crystal & symmetry & system & theory & result & experiment \\
\hline
MgPtMoO6 & P-1 & - & r²SCAN+rVV10 & theoretical density 7.10 g cm⁻³; energy above the convex hull of competing phases 18 meV per atom; E_coh 5.34 eV per atom & - \\
La₂Ni₂Se₅ (lanthanum nickel selenide) & P2₁/m, #11 & - & r²SCAN+rVV10 & largest site-resolved magnetic moment 1.25 Bohr magnetons; volume magnetization μ0M 0.00 T; absolute spin polarisation at the Fermi level 0.00 % & - \\
Mg₂CuSn intermetallic & F-43m, #216 & - & r²SCAN+rVV10 & total magnetic moment per atom 0.0 μ_B/atom & - \\
CdCu₃SbS₅ & P6₃/mmc, #194 & - & r²SCAN+rVV10 & average volume per atom 20 Å³ per atom & - \\
Ag₂BeSnSe₄ (silver beryllium tin selenide) & I-4, #82 & (110) surface plane & r²SCAN+rVV10 & surface energy per unit area 0.8 J/m2 & - \\
SrGaO (strontium gallium oxide) & P4/nmm, #129 & - & r²SCAN & average volume per atom 20 Å³ per atom & - \\
Mn₂GeSe₅ & P-3, #147 & - & r²SCAN+rVV10 & theoretical density 5.43 g cm⁻³; energy above the convex hull of competing phases 35 meV per atom; E_coh 3.63 eV per atom; density of states at the Fermi energy 0.31 per eV per atom & - \\
MgTi2O4 & Imm2 & - & r²SCAN+U & compression modulus 123 GPa & - \\
BiNi₃O₆ (bismuth nickel oxide) & C2, #5 & - & r²SCAN+U+rVV10 & largest site-resolved magnetic moment 1.67 Bohr magnetons; volume magnetization μ0M 0.10 T; energy gain of the FM state over the most stable alternative spin configuration -25 meV per magnetic atom & - \\
Ge & P21 & - & r²SCAN & average volume per atom 21 Å³ per atom & Ge (Fd-3m): volume = 22.63 Å³/atom (diffraction) \\
BaMgFe₄O₈ (barium magnesium iron oxide) & P-31m, #162 & start: r²SCAN & spin-polarised G₀W₀@r²SCAN & lowest empty d level relative to the conduction band minimum (G0W0 on top of r²SCAN) 0.00 eV & - \\
RaNa₂SiO₄ & I-42m, #121 & - & r²SCAN & theoretical density 5.16 g cm⁻³; energy above the convex hull of competing phases 31 meV per atom; E_coh 5.09 eV per atom & - \\
VTeF & P2/m, #10 & - & r²SCAN+rVV10 & theoretical density 5.70 g cm⁻³; energy above the convex hull of competing phases 43 meV per atom; E_coh 4.53 eV per atom; density of states at the Fermi energy 0.27 per eV per atom & - \\
CuFeO₃H₂F & P-1, #2 & - & r²SCAN+U+rVV10 & largest site-resolved magnetic moment 3.94 Bohr magnetons; volume magnetization μ0M 0.00 T; energy gain of the FM state over the most stable alternative spin configuration -48 meV per magnetic atom & - \\
Mg₂ScTi₃S₈ (magnesium scandium titanium sulfide) & R-3m, #166 & - & r²SCAN & theoretical density 2.88 g cm⁻³; energy above the convex hull of competing phases 56 meV per atom; E_coh 4.92 eV per atom; density of states at the Fermi energy 0.18 per eV per atom & - \\
Ni₂AgN₄F₅ & I4/mmm, #139 & - & r²SCAN+rVV10 & ΔHf -1.3 eV per atom & - \\
LiWO₃ (lithium tungsten oxide) & Cc, #9 & - & r²SCAN+U & ΔHf -2.2 eV per atom & - \\
ZnAl₂Se₄ (zinc aluminum selenide) & I-4, #82 & - & r²SCAN & total magnetic moment per atom 0.0 μ_B/atom & - \\
Cs3FeI5 & Pma2 & - & r²SCAN+U+rVV10 & theoretical density 4.56 g cm⁻³; energy above the convex hull of competing phases 60 meV per atom & - \\
TiGeMoO₆ & P-42₁m, #113 & - & HSE06 & average volume per atom 10 Å³ per atom & - \\
Cr₂W₂O₉ (chromium tungsten oxide) & C2/c, #15 & - & r²SCAN & total magnetic moment per atom 0.0 μ_B/atom & - \\
Hg2Os2O7 & Fd-3m & - & r²SCAN & total magnetic moment per atom 0.0 μ_B/atom & - \\
VAgNO₅ & Cmmm, #65 & - & r²SCAN+U+rVV10 & theoretical density 3.44 g cm⁻³; energy above the convex hull of competing phases 134 meV per atom & - \\
Li₂Fe₂Ru₂O₉ (lithium iron ruthenium oxide) & P3c1, #158 & - & r²SCAN & G-modulus 88 GPa; Young modulus 224 GPa & - \\
ScMgPS & Pnma & (100) surface & r²SCAN+rVV10 & surface energy per unit area 1.1 J/m2 & - \\
(1-10) Li₃BP₂O₈ surface & P-1, #2 & - & r²SCAN & surface energy per unit area 0.6 J/m2 & - \\
Ca₂In₂O₅ (calcium indium oxide) & Pnma, #62 & - & r²SCAN & total magnetic moment per atom 0.0 μ_B/atom & - \\
Sr2RhSe3F & Pc & - & r²SCAN & ΔHf -2.0 eV per atom & - \\
YCu₃O₃ (yttrium copper oxide) & R-3c, #167 & - & r²SCAN & total magnetic moment per atom 0.0 μ_B/atom & - \\
double perovskite OsMgSr₂O₆ & - & - & HSE06 & calculated minimum direct band gap 0.92 eV; theoretical density 6.62 g cm⁻³; energy above the convex hull of competing phases -50 meV per atom & - \\
MoYSbO₇ & P-1, #2 & - & r²SCAN+rVV10 & theoretical density 4.78 g cm⁻³; energy above the convex hull of competing phases 76 meV per atom; E_coh 5.69 eV per atom & - \\
ScRhCu₂ intermetallic & P6₃mc, #186 & - & r²SCAN & total magnetic moment per atom 0.0 μ_B/atom & - \\